First-principles data

According to r2SCAN, tetragonal Ir₂FeTi₃ (P4/mmm, no. 123) has an atomic volume of 14.4 Å³/atom. According to r2SCAN, hexagonal PtPd₃CaB (P6/mmm, no. 191) has an atomic volume of 16.0 Å³/atom. According to r2SCAN, Mg3Ge2 (P43212) has an atomic volume of 19.6 Å³/atom. According to r2SCAN, trigonal Cu₄Ni₇Co (P3̄m1, no. 164) has an atomic volume of 10.8 Å³/atom. According to r2SCAN+rVV10, orthorhombic TaSr₃P₄ (Pnma, no. 62) has an atomic volume of 25.7 Å³/atom. At the r2SCAN level, ScHfFe2Al4 (Pm) shows an atomic volume of 16.1 Å³/atom. According to r2SCAN, BaSrMgZn (P4mm) has an atomic volume of 35.1 Å³/atom. At the r2SCAN level, orthorhombic Al₄IrNiSc₂ (Amm2, no. 38) shows an atomic volume of 16.5 Å³/atom. According to r2SCAN+U, monoclinic TiCrO₄ (P2/c, no. 13) has an atomic volume of 9.8 Å³/atom. At the r2SCAN+rVV10 level, Cs2HgCl4 (Pnma) shows an atomic volume of 34.4 Å³/atom. As measured, it has a volume of 35.76 Å³/atom (295 K, diffraction). According to r2SCAN, orthorhombic Pd₅Ge (Cmmm, no. 65) has an atomic volume of 14.8 Å³/atom. According to r2SCAN, orthorhombic Ni₃Ca₂ (Immm, no. 71) has an atomic volume of 17.7 Å³/atom. According to r2SCAN, rhombohedral MgScB (R3̄m, no. 166) has an atomic volume of 16.7 Å³/atom. According to r2SCAN, orthorhombic AgCaGe (Imm2, no. 44) has an atomic volume of 21.3 Å³/atom. According to r2SCAN+rVV10, monoclinic AuTe₂Br (Cm, no. 8) has an atomic volume of 29.8 Å³/atom. At the r2SCAN level, tetragonal InCoTiHf (P4mm, no. 99) shows an atomic volume of 17.5 Å³/atom. At the r2SCAN level, tetragonal MoWV (I4mm, no. 107) shows an atomic volume of 14.8 Å³/atom. According to r2SCAN+rVV10, tetragonal barium tetrafluorostannate (BaSnF₄) (P4/nmm, no. 129) has an atomic volume of 16.7 Å³/atom. At the r2SCAN level, monoclinic NbTi₃N (C2/m, no. 12) shows an atomic volume of 14.5 Å³/atom. According to r2SCAN, tetragonal Zn₄PtCa₂Ge₃ (P4̄m2, no. 115) has an atomic volume of 18.5 Å³/atom. According to r2SCAN, Ca3Cu2Ge4 (C2/m) has an atomic volume of 20.2 Å³/atom. According to r2SCAN+U, tetragonal TiNiMg₃₀O₃₂ (P4/mmm, no. 123) has an atomic volume of 9.4 Å³/atom. At the r2SCAN+rVV10 level, MgSnGeBr6 (P42nm) shows an atomic volume of 30.6 Å³/atom. At the r2SCAN level, monoclinic PaCuTlS₄ (P2₁/m, no. 11) shows an atomic volume of 22.7 Å³/atom.